orthorhombic barium oxide Ba3O (Cmme), (110) facet, 12.0-Å-thick slab
functional: HSE06
computed energy band gap: 0.00 eV

orthorhombic Sc2PSe (Pmmn)
functional: HSE06
computed energy band gap: 0.00 eV

BiGaO3 (P21/c), (001) surface, 3.8 Å film
functional: HISS+SOC
computed energy band gap: 5.00 eV

orthorhombic InB3N3P (Amm2)
functional: r²SCAN+D3(BJ)
computed energy band gap: 0.00 eV

monoclinic Co-Pd compound CoPd2 (C2/m)
functional: HSE06
computed energy band gap: 0.00 eV

orthorhombic ordered HgSe0.5Te0.5 (Pmn21), (010) facet, 9.0-Å-thick slab
functional: r²SCAN
computed energy band gap: 0.76 eV

tetragonal strontium palladium indium silicide SrPd2InSi (P4/nmm), (100) facet, 6.5-Å-thick slab
functional: GGA-PBEsol
computed energy band gap: 0.00 eV

Hf-In compound HfIn2, (010) slab, ~14 Å thick, outermost In replaced by Al
functional: GGA-PBEsol
computed energy band gap: 0.00 eV

rhombohedral Mg-La-Au-Zn compound Mg2LaAu4Zn (R-3m), (10-10) facet, 3.9-Å-thick slab
functional: HSE06
computed energy band gap: 0.00 eV

Mg6AuZn (I4/mmm), (100) surface, 4.6 Å film
functional: HSE06
computed energy band gap: 0.00 eV

orthorhombic tellurium dioxide (Pmc21)
functional: LDA
computed energy band gap: 3.07 eV
experiment: TeO2 (α, P41212): optical gap 3.75 eV

trigonal scandium(III) sulfide (P-3m1), 2D slab, layer count 1
functional: HSE06+D3
computed energy band gap: 3.03 eV
experiment: bulk Sc2S3 (Fddd): band gap 2.53 eV (powder, diffuse reflection spectroscopy)

rhombohedral Ru-Ni-Cu compound RuNi2Cu (R3m), (11-20) facet, 3.8-Å-thick slab
functional: HSE06
computed energy band gap: 0.00 eV

double perovskite La2NiPtO6, (010) facet, 11.3-Å-thick slab
functional: HSE06
computed energy band gap: 1.34 eV

tetragonal SrYSe2F (P4/nmm), (101) facet, 7.8-Å-thick slab
functional: HSE03
computed energy band gap: 1.98 eV

tetragonal Y-Ni-Au compound Y5NiAu4 (P4/mmm), (110) facet, 5.0-Å-thick slab
functional: HSE06
computed energy band gap: 0.00 eV

tetragonal tantalum diarsenide (I4/mmm), (101) facet, 9.5-Å-thick slab
functional: LDA
computed energy band gap: 0.00 eV

tetragonal cadmium tin sulfide Cd4SnS5 (I4/mmm), (001) facet, 13.6-Å-thick slab
functional: HSE06
computed energy band gap: 0.00 eV

Bi2SSe2 (Pnma), (001) surface, 5.8 Å film
functional: HSE06
computed energy band gap: 1.32 eV

rhombohedral ordered GaP0.4Sb0.6 (R3m), (11-20) facet, 8.3-Å-thick slab
functional: HSE06
computed energy band gap: 1.38 eV
experiment: GaP0.4Sb0.6 (alloy, zinc blende, F-43m): band gap 1.04 eV (film, 300 K, spectroscopic ellipsometry)

trigonal chromium iron antimonide CrFe3Sb4 (P-3m1), (10-10) facet, 6.8-Å-thick slab
functional: HSEsol
computed energy band gap: 0.00 eV

tetragonal Sc-Zr-Ru-Ag compound ScZrRuAg (P4mm)
functional: HSE06
computed energy band gap: 0.00 eV

hexagonal Hf-Pt-Ni-Al compound Hf3Pt2NiAl3 (P-62m), (10-10) facet, 12.2-Å-thick slab
functional: HSE06
computed energy band gap: 0.00 eV

hexagonal ordered Sn0.5Si0.5 (P63/mmc)
functional: GGA-PBEsol
computed energy band gap: 0.23 eV